{"formula": "CoNi4Cu", "sg": "#123", "xc": "r2SCAN meta-GGA", "remark": "without LO-TO splitting", "highest phonon wavenumber at q = 0 (without LO–TO splitting) [cm⁻¹]": 290}
{"formula": "RbCrSnSe4", "sg": "#6", "xc": "r2SCAN meta-GGA", "largest local spin magnetic moment μ_spin [μ_B]": 3.047}
{"formula": "Ti2TaMo3 (11-20)", "sg": "#156", "case": "9.1 Å thick film", "xc": "HSEsol", "remark": "doubtful: it includes the strain energy of another functional's geometry", "specific surface energy [J m⁻²]": 2.75}
{"formula": "Ba2HfMoO6", "sg": "#225", "case": "neutral Mo-on-Hf antisite defect, 40-atom supercell", "xc": "DFT (PBEsol)", "electronic DOS in a window of about ±0.4 eV centered on the Fermi energy [states/eV per atom]": 0.331, "spin polarisation near the Fermi level [%]": 13.04, "total magnetic moment per cell [μ_B]": 0.529, "largest local spin magnetic moment μ_spin [μ_B]": 0.454}
{"formula": "CdAs2 (001)", "sg": "#92", "case": "20.6 Å thick film", "xc": "TASK", "ionization energy [eV]": 4.57}
{"formula": "Hf3Ta4NbC8", "sg": "#10", "xc": "DFT-LDA", "electronic DOS in a window of about ±0.4 eV centered on the Fermi energy [states/eV per atom]": 0.281}
{"formula": "ZrSiO4", "sg": "#141", "case": "Lu substitutional on Zr, 1 out of 8", "xc": "B1WC", "calculated widest band gap in the vicinity of the Fermi level [eV]": 5.856, "calculated energy of the lowest unoccupied state relative to the highest occupied state [eV]": 0.000, "experiment": "undoped ZrSiO4 (I41/amd): band gap = 7.1 eV (estimate from synchrotron-excited luminescence spectra)"}
{"formula": "HfPt4Se10", "sg": "P-3m1", "case": "neutral Se vacancy (site 1 of 5), 45-atom cell, from the pure elements", "xc": "r2SCAN+D3(BJ)-ATM", "defect formation enthalpy ΔH_f [eV]": 2.13}
{"formula": "HNiOCl (010)", "sg": "#160", "case": "6.5 Å thick film", "xc": "HSE06 hybrid DFT", "calculated bandgap energy [eV]": 4.10}
{"formula": "SrCaAuAg", "case": "(110) surface slab, thickness ~8 Å, Zn replacing the outermost Ag atoms", "xc": "HSE06 hybrid DFT", "work function Φ [eV]": 2.69}
{"formula": "diamond cubic Sn", "case": "substitutional Y, 1 out of 32", "xc": "DFT (PBEsol)", "remark": "doubtful", "electronic DOS in a window of about ±0.4 eV centered on the Fermi energy [states/eV per atom]": 0.226}
{"formula": "Rh2AsSb", "sg": "P21/c", "case": "(001) surface, 5.8 Å film", "xc": "DFT (PBEsol)", "specific surface energy [J m⁻²]": 1.66}
{"formula": "Pd6Sn2P", "sg": "#157", "case": "As substitutional on Sn, 1 out of 12", "xc": "HSE06 hybrid DFT", "electronic DOS in a window of about ±0.4 eV centered on the Fermi energy [states/eV per atom]": 0.214}
{"formula": "Zr3TiVGe3", "sg": "#162", "case": "Sb substitutional on Ge, 1 out of 12", "xc": "r2SCAN meta-GGA", "a-axis length [Å]": 7.859, "c-axis lattice parameter [Å]": 5.339, "⟨d_NN⟩ (dopant site, 11-fold coordination) [Å]": 2.897, "relative change in mean atomic volume [%]": 1.280}
{"formula": "ScIrGa (001)", "sg": "#62", "case": "7.5 Å thick film", "xc": "r2SCAN meta-GGA", "specific surface energy [J m⁻²]": 1.97}
{"formula": "YZrGe", "case": "(100) surface slab, film thickness ~8 Å, plane indexed on the ordered lattice, Dy replacing the outermost Y atoms", "xc": "DFT (PBEsol)", "net magnetic moment μ [μB per atom]": 0.84}
{"formula": "CoPd3 (110)", "sg": "#123", "case": "3.8 Å thick film", "xc": "EAM (force field)", "specific surface energy [J m⁻²]": 1.75}
{"formula": "Ba2WInO6", "sg": "#225", "case": "Cs substitutional on Ba, 1 out of 8", "xc": "HSE06 hybrid DFT", "remark": "doubtful: it includes the strain energy of another functional's geometry", "ΔE_sub [eV]": 1.35}
{"formula": "MgScZr2", "sg": "#25", "xc": "TM", "electronic DOS in a window of about ±0.2 eV centered on the Fermi energy [states/eV per atom]": 0.986, "avg. Fermi velocity v_F [10⁵ m/s]": 2.305}
{"formula": "Y3IrPd2Al3 (10-10)", "sg": "#189", "case": "6.0 Å thick film", "xc": "DFT-LDA", "remark": "doubtful: it includes the strain energy of another functional's geometry", "specific surface energy [J m⁻²]": 1.62}
{"formula": "KGdTe4 (100)", "sg": "#125", "case": "13.5 Å thick film", "xc": "DFT (PBEsol)", "specific surface energy [J m⁻²]": 0.43}
{"formula": "InBr2", "sg": "#52", "case": "Ga substitutional on In (4-fold site), 1 out of 16", "xc": "TM", "calculated widest band gap in the vicinity of the Fermi level [eV]": 2.399, "calculated energy of the lowest unoccupied state relative to the highest occupied state [eV]": 2.399}
{"formula": "stannite Cu2CdGeSe4", "xc": "TASK", "remark": "doubtful", "calculated widest band gap in the vicinity of the Fermi level [eV]": 0.565, "experiment": "band gap = 1.29 eV (α, stannite type)"}
{"formula": "YRhPO (100)", "sg": "#129", "case": "7.8 Å thick film", "xc": "DFT (PBEsol)", "electronic DOS in a window of about ±0.2 eV centered on the Fermi energy [states/eV per atom]": 0.222}
{"formula": "HfSiC2", "sg": "#26", "case": "neutral Si-on-Hf antisite defect, 32 atoms per supercell, pure elements as reference", "xc": "r2SCAN meta-GGA", "defect formation enthalpy ΔH_f [eV]": 1.34}
{"formula": "W2C", "sg": "P-31m", "xc": "HSE06 hybrid DFT", "calculated bandgap energy [eV]": 0.00, "experiment": "W2C (hexagonal): band gap = 0 eV (a metal, no gap)"}
{"formula": "RhPd2", "sg": "#139", "case": "Ru substitutional on Rh, 1 out of 9", "xc": "DFT (PBEsol)", "electronic DOS in a window of about ±0.4 eV centered on the Fermi energy [states/eV per atom]": 1.643, "spin polarisation near the Fermi level [%]": -0.94, "largest local spin magnetic moment μ_spin [μ_B]": 0.742}
{"formula": "In4Ga3As7", "sg": "#1", "case": "neutral In-site vacancy (site 3 of 4), 28 atoms per supercell, pure elements as reference", "xc": "DFT-LDA", "remark": "doubtful: it includes the strain energy of another functional's geometry", "defect formation enthalpy ΔH_f [eV]": 3.30}
{"formula": "ordered InSbS1.5Te1.5", "sg": "#6", "case": "ultrathin sheet, 1L", "xc": "rev-vdW-DF2", "ΔE_f [eV atom⁻¹]": -0.23}
{"formula": "Rb3PtO4", "sg": "#139", "case": "neutral Rb self-interstitial, 32 atoms per supercell, pure elements as reference", "xc": "r2SCAN+D3(BJ)", "defect formation enthalpy ΔH_f [eV]": 0.18}
{"formula": "MoGe2", "sg": "#180", "xc": "AM05", "remark": "doubtful: it includes the strain energy of another functional's geometry", "ΔE_f [eV atom⁻¹]": -0.17}
{"formula": "Zr2SeTe3", "sg": "P-3m1", "xc": "rVV10", "single-crystal elastic constant C33 [GPa]": 40.68, "single-crystal elastic constant C44 [GPa]": 13.24, "Poisson's ratio (Voigt–Reuss–Hill average)": 0.236}